pyrite-type PdN2 by DFT-r2SCAN -> shear modulus 41 GPa, Young's modulus 103 GPa
LaBaF5 (space group P21/m, no. 11) by DFT-HSE06 -> calculated least direct gap 9.24 eV
GaSc (space group Pm-3m, no. 221) by DFT-r2SCAN -> volume 18.6 Å³/atom; vs experimental value: GaSc (Cmcm): volume = 19.98 Å³/atom (diffraction)
FeMoO4 (space group P-1) by DFT-r2SCAN -> bulk modulus 91 GPa
Ga9Co2Sc3 (space group Immm, no. 71) by r²SCAN+DMFT at 600 K with a fixed double counting, paramagnetic -> paramagnet's gap by DMFT 0.0 eV, mass enhancement by DMFT 1.27, electronic heat capacity coefficient γ by DMFT, per formula unit 17.0 mJ/(mol K²), instantaneous local moment by DMFT 1.397 μB, lasting local moment by DMFT 0.21 μB
SnAl2Ga3La3O14 (space group P321, no. 150) by DFT-r2SCAN -> energy of formation -2.91 eV/atom
SbPS4 (space group P-1, no. 2) by r²SCAN+rVV10 -> energy of formation -0.32 eV/atom
InAsS (space group Pnma, no. 62) by r²SCAN+rVV10 -> shear modulus 13 GPa, Young's modulus 34 GPa
TiZrSb (space group I4/mmm, no. 139), without spin polarization by DFT-r2SCAN -> bulk modulus 123 GPa
Pt6Ca2Si3 (space group P-62m, no. 189) by DFT-r2SCAN -> net moment 0.00 μB/atom
V2CoSe4 (space group C2/m, no. 12) by DFT-r2SCAN -> density 5.99 g/cm³, energy above competing phases 19 meV/atom, cohesive energy 4.25 eV/atom
Al2PtLi (space group Fm-3m, no. 225), (110) surface plane by DFT-r2SCAN -> work function 3.73 eV